Computed values

B3LYP run on Sr(NO3)2 in Pa-3 finished: heat of formation = -1.1 eV/atom; vs experiment: formation enthalpy -978.2 kJ/mol (298 K)
BLYP run on CeIn₃ in Pm3̄m, cubic finished: heat of formation = -0.4 eV/atom; vs experiment: formation enthalpy -47.88 kcal/mol (AuCu3 type, 298 K, DTA)
HSEsol run on Heusler Cu₂NiSn finished: heat of formation = 0.0 eV/atom; vs experiment: Cu2NiSn (alloy, Fm-3m): formation enthalpy -56.39 kJ/mol (298 K, tin solution drop calorimetry)
BLYP run on perovskite SmScO₃ finished: heat of formation = -3.6 eV/atom
vdW-DF3-opt2 run on orthorhombic IrSi finished: heat of formation = -0.7 eV/atom; vs experiment: formation enthalpy -134 kJ/mol, or -0.694 eV/atom (298 K)
PBE+D3 run on SrCd₂Sb₂ in P3̄m1, trigonal finished: heat of formation = -0.5 eV/atom
PBE+D3 run on CsYCdSe3 in Cmcm finished: heat of formation = -1.4 eV/atom
r2SCAN+D4 run on Pd2Ga in Pnma finished: heat of formation = -0.7 eV/atom; vs experiment: formation enthalpy -193 kJ/mol (give or take 0.021, by high-temperature direct synthesis calorimetry)
DFT (r2SCAN) run on Yb₂Ti₂O₇ in Fd3̄m, cubic finished: heat of formation = -3.4 eV/atom
PBE+D3 run on monoclinic HfO₂ in P2₁/c, monoclinic finished: heat of formation = -3.5 eV/atom; vs experiment: formation enthalpy -1144.7 kJ/mol, or -3.9547 eV/atom (monoclinic, 298 K)
DFT (r2SCAN) run on B2 ZrIr finished: heat of formation = -0.8 eV/atom
BEEF-vdW run on CsB₃O₅ in P2₁2₁2₁, orthorhombic finished: heat of formation = -2.4 eV/atom
revPBE run on AlB2-type ZrB₂ finished: heat of formation = -1.0 eV/atom; vs experiment: formation enthalpy -76.7 kcal/mol, or -1.11 eV/atom (298 K)
optB86b-vdW run on HoPO₄ in I4₁/amd, tetragonal finished: heat of formation = -3.2 eV/atom; vs experiment: formation enthalpy -1972 kJ/mol (powder, 298.15 K, oxide-melt solution calorimetry)
DFT (r2SCAN) run on L21 Co₂MnGe finished: heat of formation = -0.3 eV/atom; vs experiment: formation enthalpy -126.4 kJ/mol (powder, 298 K, high-temperature direct synthesis calorimetry)
HSE06+D3 run on rock-salt VO in Fm-3m finished: heat of formation = -2.5 eV/atom; vs experiment: formation enthalpy -432 kJ/mol, or -2.24 eV/atom (cubic)
r2SCANh run on CaB₃O₃(OH)₅·4H₂O in P2₁/c, monoclinic finished: heat of formation = -1.7 eV/atom
r2SCAN+rVV10 run on A15 V3Ge in Pm-3n finished: heat of formation = -0.4 eV/atom; vs experiment: formation enthalpy -141.2 kJ/mol (cubic, 298 K)
DFT (r2SCAN) run on TaPt₃ in P2₁/m, monoclinic finished: heat of formation = -0.8 eV/atom
DFT (r2SCAN) run on Co₂B in I4/mcm, tetragonal finished: heat of formation = -0.2 eV/atom
BEEF-vdW run on Re4Si7 in Cm finished: heat of formation = -0.4 eV/atom
PBE0 run on perovskite YTiO₃ finished: heat of formation = -3.4 eV/atom
DFT (LDA) run on URu2Si2 in I4/mmm finished: heat of formation = -0.6 eV/atom
DFT-PBE run on inverse Heusler Fe₂CoGa finished: heat of formation = -0.1 eV/atom
DFT-PBE run on NaYbS₂ in R3̄m, rhombohedral finished: heat of formation = -1.6 eV/atom
LAK run on LiCa3OsO6 in R-3c finished: heat of formation = -2.6 eV/atom
RPBE run on Pb2O3 in P21/c finished: heat of formation = -0.8 eV/atom; vs experiment: formation enthalpy -491.7 kJ/mol (298 K)
revPBE run on Mn2O3 in Pbca finished: heat of formation = -1.5 eV/atom; vs experiment: formation enthalpy -958 kJ/mol (orthorhombic)
revPBE+D3 run on V2CAs in P63/mmc finished: heat of formation = -0.6 eV/atom
revPBE+D3 run on MgSiO₃ ilmenite finished: heat of formation = -2.7 eV/atom; vs experiment: formation enthalpy -1486.6 kJ/mol (ilmenite, 298 K)
B3LYP run on orthorhombic AgNbO₃ in Pbcm, orthorhombic finished: heat of formation = -2.1 eV/atom
vdW-DF3-opt2 run on L12 PdCu3 in Pm-3m finished: heat of formation = -0.1 eV/atom